{"compound": "O9 Pb3 Ti2 Zr1", "space_group": "Pm, No. 6", "method": "MACE-MPA-0 (machine-learned potential)", "ΔE_f [eV/atom]": -2.5}
{"compound": "2H-CuInO2", "method": "GGA-PBEsol", "unit-cell edge length a [Å]": 3.296, "c [Å]": 11.51, "calculated density [g/cm^3]": 6.451, "average nearest-neighbour interatomic distance [Å]": 1.911}
{"compound": "B2 Mn1 Ta1", "space_group": "Amm2, No. 38", "method": "GGA-PBE", "magnetization M [μB per atom]": 0.5}
{"compound": "Mg4Zn3O7", "space_group": "R-3m", "method": "GGA-PBEsol", "ΔE_f [eV/atom]": -2.2}
{"compound": "Ca1 O6 Zn5", "space_group": "P31m, No. 157", "method": "MACE-MPA-0 (machine-learned potential)", "elastic stiffness constant C44 [GPa]": 31.25, "Poisson's ratio (Voigt–Reuss–Hill average)": 0.372, "polycrystalline P-wave velocity [km/s]": 5.698, "transverse sound velocity v_t of the polycrystalline aggregate [km/s]": 2.570, "Debye temperature from elastic wave velocities [K]": 365.3}
{"compound": "Ag2 Al1 Ga1 S4", "space_group": "I-4, No. 82", "method": "GGA-PBEsol", "mean atomic volume [A^3/atom]": 21}
{"compound": "glaserite-type K3NaSe2O8", "space_group": "P-3m1", "system": "+3% uniaxial strain along [1-100]", "method": "HSE06@PBE", "calculated E_g^dir [eV]": 5.928}
{"compound": "Bi2 Te3", "space_group": "R-3m, No. 166", "method": "GFN1-xTB (tight binding)", "bulk modulus K [GPa]": 68, "experiment": "bulk modulus = 37.4 GPa (at room temperature)"}
{"compound": "In", "space_group": "I4/mmm", "method": "revPBE", "remark": "doubtful: it includes the strain energy of another functional's geometry", "E − E(R-3m) [meV/atom]": -14.44}
{"compound": "W2Mo", "space_group": "Cmme", "system": "+3.6% biaxial strain in the (001) plane, other dimensions held", "method": "r²SCAN", "average nearest-neighbour interatomic distance [Å]": 2.769, "minimum distance from W to its nearest neighbors [Å]": 2.767, "d_max from W to its first coordination shell [Å]": 2.847}
{"compound": "polar orthorhombic HfO2", "space_group": "Pca2_1, No. 29", "method": "GGA-PBEsol", "mean atomic volume [A^3/atom]": 11, "experiment": "HfO2 (P21/c): volume = 11.53 Å³/atom (diffraction)"}
{"compound": "C1 Mo1 N2 Ta2", "space_group": "Amm2, No. 38", "system": "shear strain of +2.4% between the [001] and [100] directions", "method": "PET-OMAD-S (machine-learned potential)", "strain energy [meV/atom]": 3.517, "shear stress [GPa]": 4.162}
{"compound": "ordered Ge0.25Si0.75O2", "space_group": "P-4, No. 81", "system": "(001) biaxial strain, ε = +0.8%", "method": "GGA-PBEsol", "remark": "doubtful", "hole conductivity effective mass (directional harmonic mean) [m0]": 5.001}
{"compound": "Au2 Th1", "space_group": "P6/mmm, No. 191", "system": "6 GPa", "method": "r²SCAN", "relative volume change [%]": -4.749}
{"compound": "Na1 O8 Ta3", "space_group": "Pmmn, No. 59", "method": "SevenNet-0+D3(BJ) (machine-learned potential)", "mean atomic volume [A^3/atom]": 14, "experiment": "Na1 O8 Ta3 (Ibam): volume = 11.05 Å³/atom (diffraction)"}
{"compound": "cubic Ti2C", "method": "GGA-PBEsol", "remark": "doubtful: it includes the strain energy of another functional's geometry", "ΔE_f [eV/atom]": -0.7}
{"compound": "As1 Ga1 In2 Sb2", "space_group": "P3m1, No. 156", "system": "uniaxial [1-100] strain of +2%", "method": "GGA-PBE", "average strain perpendicular to the loading direction [%]": -0.522}
{"compound": "Ba2 O6 Sn1 Ti1", "space_group": "P4/mmm, No. 123", "system": "(001) biaxial strain, ε = +1%", "method": "rigid-ion Morse (force field)", "strain energy [meV/atom]": 2.062, "average in-plane stress (tensile positive) [GPa]": 2.421}
{"compound": "Co1 Rh1", "space_group": "R-3m, No. 166", "method": "GGA-PBEsol", "magnetization M [μB per atom]": 1.2}
{"compound": "In2Ge2O7", "space_group": "Fd-3m", "system": "+2% biaxial strain in the (001) plane", "method": "r²SCAN", "mean atomic volume [A^3/atom]": 11, "experiment": "unstrained In2Ge2O7 (C2/m): volume = 12.54 Å³/atom (diffraction)"}
{"compound": "LaPb2", "space_group": "P6/mmm", "method": "GGA-PBEsol", "mean atomic volume [A^3/atom]": 31}
{"compound": "Hf1 Mo1 N2", "space_group": "P-6m2, No. 187", "method": "GGA-PBEsol", "density of states within about 0.2 eV of the Fermi energy [states/eV per atom]": 0.277, "⟨v_F⟩ [10⁵ m/s]": 2.505, "G_VRH [GPa]": 196.4, "aggregate Young's modulus Y (VRH) [GPa]": 487.8, "elastic stiffness constant C11 [GPa]": 551.9, "elastic stiffness constant C12 [GPa]": 184.3}
{"compound": "TaNbN2", "space_group": "P-6", "system": "-1.5% biaxial strain in the (0001) plane, other dimensions held", "method": "LAK", "remark": "doubtful", "density of states within about 0.4 eV of the Fermi energy [states/eV per atom]": 0.102}
{"compound": "Bi1 S2 Tl1", "space_group": "R-3m, No. 166", "method": "r²SCAN", "mean atomic volume [A^3/atom]": 27, "experiment": "volume = 26.59 Å³/atom (295 K, diffraction)"}
{"compound": "C1 Cu2 N2", "space_group": "I4/mmm, No. 139", "system": "(100) biaxial strain, ε = -2.25%", "method": "MACE-MPA-0 (machine-learned potential)", "strain energy [meV/atom]": -16.82, "average in-plane stress (tensile positive) [GPa]": -0.323}
{"compound": "Ge1 N1 Na1", "space_group": "P6_3mc, No. 186", "method": "GGA-PBE", "mean atomic volume [A^3/atom]": 15}
{"compound": "Co1 Fe2 Rh1", "space_group": "Cmmm, No. 65", "system": "(100) plane strained biaxially by +1.5%, remaining dimensions unchanged", "method": "PW91", "density of states within about 0.2 eV of the Fermi energy [states/eV per atom]": 0.911, "spin polarization P close to the Fermi level [%]": -66.98, "highest spin moment of any atom [μB]": 2.969}
{"compound": "Fe6GaSn", "space_group": "P-6m2", "system": "at 5 GPa", "method": "PET-OMat-S (machine-learned potential)", "mean atomic volume [A^3/atom]": 13}
{"compound": "CdHg2Zn3O6", "space_group": "Cm", "system": "-3% biaxial strain in the (100) plane", "method": "GGA-PBEsol", "strain energy [meV/atom]": 8.537, "average in-plane stress (tensile positive) [GPa]": -3.050}
{"compound": "Cu1 In1 Se2", "space_group": "I4_1/amd, No. 141", "method": "PET-OMAD-S (machine-learned potential)", "mean atomic volume [A^3/atom]": 20, "experiment": "Cu1 In1 Se2 (I-42d): volume = 24.24 Å³/atom (diffraction)"}
{"compound": "ordered Si0.5Ge0.5", "space_group": "P6_3/mmc, No. 194", "system": "keeping the SiSn lattice", "method": "SevenNet-l3i5 (machine-learned potential)", "G_VRH [GPa]": 7.93, "aggregate Young's modulus Y (VRH) [GPa]": 20.19, "elastic stiffness constant C11 [GPa]": 21.79, "elastic stiffness constant C12 [GPa]": 6.40, "elastic stiffness constant C13 [GPa]": 10.77, "elastic stiffness constant C33 [GPa]": 43.92}
{"compound": "Fe1 Ni1", "space_group": "R-3m, No. 166", "method": "r²SCAN", "remark": "doubtful: it includes the strain energy of another functional's geometry", "ΔE_f [eV/atom]": 0.0}